Calculated properties

| Compound | Symmetry | System | measured | Functional | Remark | Result |
|---|---|---|---|---|---|---|
| ScInAl2N4(11-20) surface | P3m1, no. 156 | 8.3 Å thin film | - | HSE06 | - | theoretical minimum direct energy gap 2.478 eV |
| SnGe2SiO8 | P2 | neutral O vacancy (next to 1 Ge, 1 Si and 1 Sn), 24-atom cell, from the pure elements | - | MACE-MPA-0 (machine-learned potential) | - | ΔE_f 4.06 eV |
| RhPd2 | - | thin film exposing the (0001) face, ~14 Å slab cut parallel to {111} of the cubic parent structure, with Cu occupying the outermost Pd sites | - | PBE | - | work function φ 4.62 eV |
| fcc La | Fm-3m | (001) surface, 20.6 Å film | La (α, hexagonal, P63/mmc): work function 3.5 eV | PBEsol | - | work function φ 2.91 eV |
| ordered K0.5Rb0.5H | P4/mmm, no. 123 | - | - | PBEsol | - | largest normal-mode wavenumber at the simulation cell's Brillouin-zone center 636.0 1/cm; enthalpy of mixing ΔH_mix from the Fm-3m end members RbH and KH 8.121 meV/atom |
| tin dioxide (SnO2) | P3121, no. 152 | (0001)-oriented surface, 10.4 Å thin film | SnO2 (P42/mnm): ionisation energy 7.9 eV | PBE | - | ionization potential 7.32 eV |
| iron monoboride (FeB) | Pnma, no. 62 | (001)-oriented surface, 5.9 Å thin film | - | PBE | - | total magnetic moment per atom 0.87 μB/atom |
| ordered Sc2Se0.5S2.5 | - | neutral v_{S} center (site 1 of 5) in a sheet, 30-atom host supercell | - | PBE | - | theoretical largest spacing between adjacent energy levels near the Fermi level 1.064 eV; theoretical ε(lowest unoccupied) − ε(highest occupied) 0.152 eV |
| demicheleite-(Cl) (bismuth sulfochloride) | Pnma, no. 62 | - | band gap 1.9 eV (powder) | PBE+D3 | - | theoretical largest spacing between adjacent energy levels near the Fermi level 1.833 eV; theoretical ε(lowest unoccupied) − ε(highest occupied) 1.833 eV |
| Ga4AlAs5 | R3m | neutral Ga vacancy (site 4 of 4), 40-atom cell, from the pure elements | - | r2SCAN | doubtful | ΔE_f 3.68 eV |
| Ba2Zr7O16 | R-3, no. 148 | - | - | HSE06@PBE | - | theoretical largest spacing between adjacent energy levels near the Fermi level 5.707 eV; theoretical ε(lowest unoccupied) − ε(highest occupied) 5.707 eV |
| strontium disilicide (SrSi2) | P4332, no. 212 | (001)-oriented surface, 9.7 Å thin film | - | WC | - | work function φ 3.55 eV |
| CoAg3 | Pm-3m, no. 221 | - | - | r2SCAN+rVV10 | - | maximum spin magnetic moment on a single atom 1.959 μ_B |
| Mo2CuNiAl8 | P4/mmm, no. 123 | neutral Ni_{Mo} center (next to 8 Al and 2 Cu), 24-atom host supercell | - | LDA | - | density of electronic states g(E) within roughly 0.4 eV on either side of the Fermi level 0.347 states/eV per atom |
| Al2Ga2P3As | Amm2, no. 38 | - | - | LDA | - | volume 20.6 Å³/atom |
| wilkmanite (Ni3Se4) | C2/m | - | band gap 0 eV (metallic, no gap) | r2SCAN | - | theoretical band-gap energy 0.00 eV |
| 3R-WS2 | R3m | sheet, 2 layers | - | PBE+D3(BJ) | doubtful | electron affinity (EA) 3.84 eV |
| zinc-blende gallium antimonide(110) surface | F-43m, no. 216 | 4.3 Å thin film | electron affinity 4.06 eV (single crystal, (110) face, photoelectric threshold minus gap) | HSE06 | - | electron affinity (EA) 3.67 eV |
| CdSnS3 | R3m, no. 160 | - | - | PBE+D3(BJ) | - | volume 21.7 Å³/atom |
| Ba2Sr2Hf3ZrO12 | P4mm | - | - | optB86b-vdW | doubtful: it includes the strain energy of another functional's geometry | enthalpy of mixing ΔH_mix from the P4/mmm end members BaSrHf2O6 and BaSrZr2O6 0.124 meV/atom |
| CoNiSi4(11-20) surface | R-3m, no. 166 | 5.6 Å thin film | - | LDA | - | avg. NN distance r_NN 2.276 Å; height difference between the highest and lowest nuclei in the film 3.809 Å; minimum interatomic distance 2.256 Å |
| rutile-type silica(001) surface | - | 12.1 Å thin film | SiO2 (amorphous): mean surface energy 0.26 J/m² (296 K, total surface energy (enthalpy), heat of solution) | non-SCC DFTB (tight binding) | - | surface energy per unit area 2.35 J m-2 |
| cupric oxide (CuO) | - | Bi_{Cu} center in a sheet, 12.5% Bi doping | - | PBEsol+D3 | doubtful | density of electronic states g(E) within roughly 0.4 eV on either side of the Fermi level 0.344 states/eV per atom |
| Ge2NCl | Pmn21, no. 31 | 2D sheet, N = 2 layers | - | HSE06@PBE | - | theoretical minimum direct energy gap 1.625 eV |